Calculated properties

* BaWO4 (barium tungsten oxide) (P4/nbm, #125): r2SCAN, harmonic frequency of the lowest-lying optic mode at the Brillouin-zone centre (r²SCAN, imaginary taken as negative) 54 cm⁻¹, max. phonon frequency at q = 0 (r2SCAN, without NAC) 927 cm⁻¹, DFT (r2SCAN) frequency of the lowest-lying period-doubling lattice mode (imaginary taken as negative) -19 cm⁻¹, frequency of the most unstable phonon mode from r2SCAN (negative, or 0 if all modes are stable) -19 cm⁻¹, max. phonon freq. (r2SCAN) 930 cm⁻¹; vs observed: BaWO4 (scheelite, I41/a): highest zone-centre phonon = 926 cm⁻¹ (single crystal, 300 K, Raman scattering)
* LaYO3 (lanthanum yttriate) (R3c, #161): r2SCAN, harmonic frequency of the lowest-lying optic mode at the Brillouin-zone centre (r²SCAN, imaginary taken as negative) 120 cm⁻¹, max. phonon frequency at q = 0 (r2SCAN, without NAC) 597 cm⁻¹, DFT (r2SCAN) frequency of the lowest-lying period-doubling lattice mode (imaginary taken as negative) 69 cm⁻¹, frequency of the most unstable phonon mode from r2SCAN (negative, or 0 if all modes are stable) 0 cm⁻¹, max. phonon freq. (r2SCAN) 597 cm⁻¹, avg. phonon freq. (DFT, r2SCAN) 279 cm⁻¹
* Be2NbN3 (Cc): r2SCAN, harmonic frequency of the lowest-lying optic mode at the Brillouin-zone centre (r²SCAN, imaginary taken as negative) 115 cm⁻¹, max. phonon frequency at q = 0 (r2SCAN, without NAC) 851 cm⁻¹, DFT (r2SCAN) frequency of the lowest-lying period-doubling lattice mode (imaginary taken as negative) 103 cm⁻¹, max. phonon freq. (r2SCAN) 998 cm⁻¹, avg. phonon freq. (DFT, r2SCAN) 516 cm⁻¹, upper bound over lower bound of the lowest forbidden phonon frequency range (DFT-r2SCAN, 1 if there is none) 1
* AgKS (P-6m2, #187), element: K: r2SCAN, harmonic frequency of the lowest-lying optic mode at the Brillouin-zone centre (r²SCAN, imaginary taken as negative) 104 cm⁻¹, max. phonon frequency at q = 0 (r2SCAN, without NAC) 205 cm⁻¹, DFT (r2SCAN) frequency of the lowest-lying period-doubling lattice mode (imaginary taken as negative) 45 cm⁻¹, frequency of the most unstable phonon mode from r2SCAN (negative, or 0 if all modes are stable) 0 cm⁻¹, max. phonon freq. (r2SCAN) 291 cm⁻¹, avg. phonon freq. (DFT, r2SCAN) 131 cm⁻¹
* BaSb (C2/m): r2SCAN+rVV10, harmonic frequency of the lowest-lying optic mode at the Brillouin-zone centre (r²SCAN, imaginary taken as negative) 52 cm⁻¹, max. phonon frequency at q = 0 (r2SCAN, without NAC) 168 cm⁻¹, DFT (r2SCAN) frequency of the lowest-lying period-doubling lattice mode (imaginary taken as negative) 26 cm⁻¹, frequency of the most unstable phonon mode from r2SCAN (negative, or 0 if all modes are stable) 0 cm⁻¹, max. phonon freq. (r2SCAN) 168 cm⁻¹, avg. phonon freq. (DFT, r2SCAN) 85 cm⁻¹
* Ca2BaAs2 (P-3m1, #164): r2SCAN+rVV10, harmonic frequency of the lowest-lying optic mode at the Brillouin-zone centre (r²SCAN, imaginary taken as negative) 80 cm⁻¹, max. phonon frequency at q = 0 (r2SCAN, without NAC) 211 cm⁻¹, DFT (r2SCAN) frequency of the lowest-lying period-doubling lattice mode (imaginary taken as negative) 50 cm⁻¹, frequency of the most unstable phonon mode from r2SCAN (negative, or 0 if all modes are stable) 0 cm⁻¹, max. phonon freq. (r2SCAN) 242 cm⁻¹, avg. phonon freq. (DFT, r2SCAN) 136 cm⁻¹
* B2 rhodium aluminide (Pm-3m, #221): r2SCAN, harmonic frequency of the lowest-lying optic mode at the Brillouin-zone centre (r²SCAN, imaginary taken as negative) 290 cm⁻¹, max. phonon frequency at q = 0 (r2SCAN, without NAC) 290 cm⁻¹, DFT (r2SCAN) frequency of the lowest-lying period-doubling lattice mode (imaginary taken as negative) 140 cm⁻¹, frequency of the most unstable phonon mode from r2SCAN (negative, or 0 if all modes are stable) 0 cm⁻¹, max. phonon freq. (r2SCAN) 411 cm⁻¹, avg. phonon freq. (DFT, r2SCAN) 239 cm⁻¹
* LiSrScF6 (P-31c): r2SCAN, harmonic frequency of the lowest-lying optic mode at the Brillouin-zone centre (r²SCAN, imaginary taken as negative) 82 cm⁻¹, max. phonon frequency at q = 0 (r2SCAN, without NAC) 606 cm⁻¹, DFT (r2SCAN) frequency of the lowest-lying period-doubling lattice mode (imaginary taken as negative) 16 cm⁻¹, frequency of the most unstable phonon mode from r2SCAN (negative, or 0 if all modes are stable) 0 cm⁻¹, max. phonon freq. (r2SCAN) 609 cm⁻¹, avg. phonon freq. (DFT, r2SCAN) 264 cm⁻¹